{"compound": "RbPO3", "space_group": "P-421c, #114", "expt.": "RbPO3 (P21/c): formation enthalpy = -1237 kJ/mol (298.15 K, National Bureau of Standards evaluation of decomposition pressures)", "method": "r2SCAN meta-GGA", "enthalpy of formation [eV per atom]": -2.43}
{"compound": "OsSb2", "space_group": "Pnnm, #58", "expt.": "formation enthalpy = -22.2 kJ/mol (powder, high-temperature direct synthesis calorimetry)", "method": "r2SCAN meta-GGA", "enthalpy of formation [eV per atom]": -0.06}
{"compound": "Ca3YSe3I", "space_group": "Pm-3m", "method": "r²SCAN+rVV10", "lowest plasma energy ħω_p over all polarisations [eV]": 4.57, "ratio of the second-largest to the largest principal plasma energy": 1, "planar-surface α_s [%]": 48, "light transmittance τ_v of a layer of thickness 200 nm under daylight illumination [%]": 21, "LSPR quality factor −ε′/ε″ (λ = 555 nm)": 0.00, "R at 555 nm [%]": 3}
{"compound": "NbTlO2F2", "space_group": "Pc, #7", "method": "r²SCAN+rVV10", "shear modulus [GPa]": 23, "tensile modulus [GPa]": 62}
{"compound": "SrCu4Zn2", "space_group": "Pnma", "system": "(010) surface", "method": "r2SCAN meta-GGA", "work function Φ [eV]": 3.50}
{"compound": "NbO2", "space_group": "C2/m, #12", "expt.": "NbO2 (distorted rutile (alpha), I41/a): bulk modulus = 230 GPa (powder, equation of state from x-ray diffraction)", "method": "r2SCAN meta-GGA", "bulk modulus B [GPa]": 181}
{"compound": "Ga5La3O12", "space_group": "C2, #5", "method": "HSE06 hybrid DFT", "theoretical direct gap E_g^dir [eV]": 4.65, "crystal density [g/cm³]": 5.63, "energy relative to the most stable decomposition products [meV/atom]": 57}
{"compound": "CuLaO3", "space_group": "C2/c, #15", "method": "r²SCAN+U", "shear modulus [GPa]": 23, "tensile modulus [GPa]": 63}
{"compound": "ZrSc2Y", "space_group": "R-3m, #166", "system": "spin-orbit: if heavy", "method": "linear response in r²SCAN", "EPC constant λ (r2SCAN, SOC-corrected where applicable)": 1.03}
{"compound": "InAgSr2AsPH2", "space_group": "Pmna, #53", "method": "r2SCAN meta-GGA", "magnetic moment per atom [μB/atom]": 0.00}
{"compound": "β-GaNaO2", "system": "temperature: 300", "method": "HSE06 hybrid DFT", "κ_L along the highest-κ_L direction (BTE, HSE06, 300 K) [W m⁻¹ K⁻¹]": 10.76, "orientation-averaged phonon thermal conductivity at room temperature excluding phonon-isotope scattering (BTE with the HSE06 hybrid functional) [W m⁻¹ K⁻¹]": 9.91, "fractional four-phonon scattering rate Γ_4/Γ_tot of heat-carrying phonons at room temperature from the HSE06 Boltzmann transport equation (BTE) [%]": 6.9, "phonon mean free path at 50% cumulative lattice thermal conductivity at room temperature (BTE, HSE06) [nm]": 58.4, "κ_ph(300 K) along a from HSE06 Boltzmann transport calculations [W m⁻¹ K⁻¹]": 8.65, "HSE06-BTE κ_l ∥ b at room temperature [W m⁻¹ K⁻¹]": 10.76}
{"compound": "Ca5Pb3Zr8O24", "space_group": "Pmc21", "method": "r2SCAN meta-GGA", "crystal density [g/cm³]": 6.01, "energy relative to the most stable decomposition products [meV/atom]": 23, "cohesive energy (E_coh) [eV per atom]": 6.57}
{"compound": "YNiBeB", "space_group": "Cmcm", "method": "r2SCAN meta-GGA", "volume per atom [Å³ per atom]": 12.9}
{"compound": "Mo5Cu4O17", "space_group": "P-1, #2", "method": "HSE06 hybrid DFT", "theoretical direct gap E_g^dir [eV]": 1.70}
{"compound": "W4AlLiSi7N16", "space_group": "R-3m, #166", "method": "r2SCAN meta-GGA", "bulk modulus B [GPa]": 121}
{"compound": "V4TiGeB2", "space_group": "I4/mcm, #140", "method": "r2SCAN meta-GGA", "crystal density [g/cm³]": 6.05, "energy relative to the most stable decomposition products [meV/atom]": 137, "electronic DOS g(E_F) [per eV per atom]": 0.54}
{"compound": "Ag3YSe3", "space_group": "R-3, #148", "method": "HSEsol", "magnetic moment per atom [μB/atom]": 0.00}
{"compound": "Ta2Ti4O13", "space_group": "C2/c, #15", "method": "r²SCANh", "high-frequency relative permittivity": 5.70, "lowest optical phonon frequency ω_opt(Γ) [cm⁻¹]": 52, "max. Gamma-point phonon frequency (incl. LO/TO splitting) [cm⁻¹]": 987}
{"compound": "Sc3Al4Se", "space_group": "P4/mmm", "system": "spin-orbit: if heavy", "method": "r2SCAN meta-GGA", "electrical resistivity of a square nanowire 8 nm wide at room temperature (r2SCAN, with any SOC correction) [μΩ-cm]": 40.3}
{"compound": "V4CdO11", "space_group": "C2/m, #12", "method": "r2SCAN meta-GGA", "volume per atom [Å³ per atom]": 13.8}
{"compound": "Tl2Sn2TeS4", "space_group": "C2/c", "method": "r²SCAN+rVV10", "magnetic moment per atom [μB/atom]": 0.00}
{"compound": "In6Cs3Sb2As4", "space_group": "Immm, #71", "system": "spin-orbit: if heavy", "method": "the bands' velocities (r²SCAN, with PBEsol's spin-orbit correction)", "plasma frequency (r2SCAN, with any SOC correction) [eV]": 3.61}
{"compound": "Nb2Ti2Ba2KRbO12", "space_group": "Pm, #6", "method": "r2SCAN meta-GGA", "volume per atom [Å³ per atom]": 13.2}
{"compound": "Sr2KAs", "space_group": "R-3m, #166", "method": "r²SCAN+rVV10", "remark": "the magnetic order is undecided", "maximum atomic magnetic moment μ_max [μB]": 0.04, "spontaneous magnetization [T]": 0.03, "magnitude of the spin polarization at the Fermi level [%]": 28}